HSE06 run on thallium tantalum telluride (Tl3TaTe4) (I-43m, no. 217) finished: calculated smallest valence-to-conduction band gap at the same k-point = 2.231 eV
PBEsol run on Ga2GeTe (I-42d, no. 122), +2% biaxial strain in the (001) plane (remark: doubtful: the gap is so narrow that the bands may be crossed or inverted) finished: calculated smallest valence-to-conduction band gap at the same k-point = 0.053 eV
PBE0 run on zinc blende GaSb (F-43m, no. 216), +1.5% shear strain between [110] and [001] finished: calculated smallest valence-to-conduction band gap at the same k-point = 1.304 eV [experiment: unstrained GaSb (cubic, F-43m): band gap 0.7 eV (300 K)]
LDA run on 2H-WS2 (P63/mmc, no. 194), +2.25% uniaxial strain along [11-20], other dimensions held finished: calculated smallest valence-to-conduction band gap at the same k-point = 1.726 eV [experiment: unstrained WS2 (P63/mmc): smallest direct gap 2.0 eV (300 K, A exciton transition energy, exciton binding not added)]
LDA run on Mg4P6N12S (I-43m) finished: calculated smallest valence-to-conduction band gap at the same k-point = 4.919 eV
mTASK run on indium lanthanum telluride (InLaTe2) (R3m, no. 160) finished: calculated smallest valence-to-conduction band gap at the same k-point = 2.576 eV
r2SCAN run on cubic Zr3N4, +1% biaxial strain in the (110) plane, other dimensions held finished: calculated smallest valence-to-conduction band gap at the same k-point = 1.023 eV [experiment: unstrained Zr3N4 (cubic Th3P4 type, I-43d): band gap 1.6 eV (direct; spectroscopy combined with theory, soft X-ray spectroscopy)]
HSE06 run on ordered Si0.5Ge0.125Sn0.375 (P2, no. 3), +2.4% uniaxial strain along [001] (remark: doubtful) finished: calculated smallest valence-to-conduction band gap at the same k-point = 0.205 eV
evGW0@r²SCAN run on gold tin arsenide (AuSnAs) (R3m, no. 160) finished: calculated smallest valence-to-conduction band gap at the same k-point = 1.583 eV
N12-SX run on YGaO3 (Pcca) finished: calculated smallest valence-to-conduction band gap at the same k-point = 5.561 eV
HLE17 run on Cd2BeSSe2 (P3m1) finished: calculated smallest valence-to-conduction band gap at the same k-point = 1.926 eV
HSE06 run on HgCN2 (P21/c), -3% biaxial strain in the (010) plane finished: calculated smallest valence-to-conduction band gap at the same k-point = 3.160 eV
HSE06 run on KScPo2 (P63/mmc, no. 194) finished: calculated smallest valence-to-conduction band gap at the same k-point = 1.960 eV
PBEsol run on cesium calcium thallium fluoride (CsCaTlF4) (I4mm, no. 107) finished: calculated smallest valence-to-conduction band gap at the same k-point = 4.389 eV
HISS run on Mg2PbSiP4 (I-4, no. 82) finished: calculated smallest valence-to-conduction band gap at the same k-point = 2.488 eV, mh* (harmonic average over directions) = 0.361 m₀
HSE06 run on ordered Mg0.75Zn0.25O (C2/m, no. 12), at 6 GPa finished: calculated smallest valence-to-conduction band gap at the same k-point = 5.916 eV
rMS-RPBEl run on ordered Ga0.8Al0.2As (R3m, no. 160), on the lattice of Ga4AlP5 finished: calculated smallest valence-to-conduction band gap at the same k-point = 1.612 eV [experiment: Ga0.8Al0.2As (alloy, F-43m): band gap 1.7 eV (film, host layers of quantum well solar cell)]
HSE06 run on tantalum niobium cobalt germanide (Ta3NbCo4Ge4) (P-43m, no. 215) finished: calculated smallest valence-to-conduction band gap at the same k-point = 2.026 eV
TASK run on lutetium indium gallium nitride (Lu2In2GaN5) (R-3m, no. 166) finished: calculated smallest valence-to-conduction band gap at the same k-point = 2.261 eV
r2SCAN run on scandium gold germanide (ScAuGe) (F-43m, no. 216), +1.6% uniaxial strain along [111] finished: calculated smallest valence-to-conduction band gap at the same k-point = 0.840 eV
r²SCAN+D3(BJ) run on zinc nitride (ZnN6) (P21/c, no. 14), +0.5% biaxial strain in the (100) plane finished: calculated smallest valence-to-conduction band gap at the same k-point = 4.277 eV
PBEsol+D3(BJ) run on NSe2O (P-1, no. 2), at 2 GPa finished: calculated smallest valence-to-conduction band gap at the same k-point = 1.168 eV
M05 run on Mg2GaPN4 (Pmn21, no. 31) finished: calculated smallest valence-to-conduction band gap at the same k-point = 5.264 eV
r2SCAN run on Pb4GeTe5 (I4/mmm, no. 139), on the lattice of Pb4SnTe5 finished: calculated smallest valence-to-conduction band gap at the same k-point = 1.050 eV
r²SCAN-L run on Mg3BeSeTe3 (Pmm2, no. 25) finished: calculated smallest valence-to-conduction band gap at the same k-point = 2.538 eV
r²SCAN+D4+SOC run on KHF2 (R-3m, no. 166) finished: calculated smallest valence-to-conduction band gap at the same k-point = 7.497 eV
M06-SX run on C9Si (R3m) finished: calculated smallest valence-to-conduction band gap at the same k-point = 4.588 eV
TASK run on CsGaNH (P3m1, no. 156) finished: calculated smallest valence-to-conduction band gap at the same k-point = 2.764 eV
HISS run on wurtzite BeO (P63mc, no. 186), +2% uniaxial strain along [1-100] finished: calculated smallest valence-to-conduction band gap at the same k-point = 10.67 eV [experiment: unstrained BeO (wurtzite, P63mc): band gap 10.59 eV]
B3PW91 run on cesium potassium indium chloride (CsK2InCl6) (R3, no. 146) finished: calculated smallest valence-to-conduction band gap at the same k-point = 5.612 eV
TPSS run on ordered Mg0.5Zn0.5O (P-3m1, no. 164), at 10 GPa finished: calculated smallest valence-to-conduction band gap at the same k-point = 2.241 eV [experiment: Mg0.5Zn0.5O (alloy, P63mc): band gap 4.5 eV (film)]
r²SCANh run on CdBe5S4Te2 (P3m1, no. 156) finished: calculated smallest valence-to-conduction band gap at the same k-point = 2.147 eV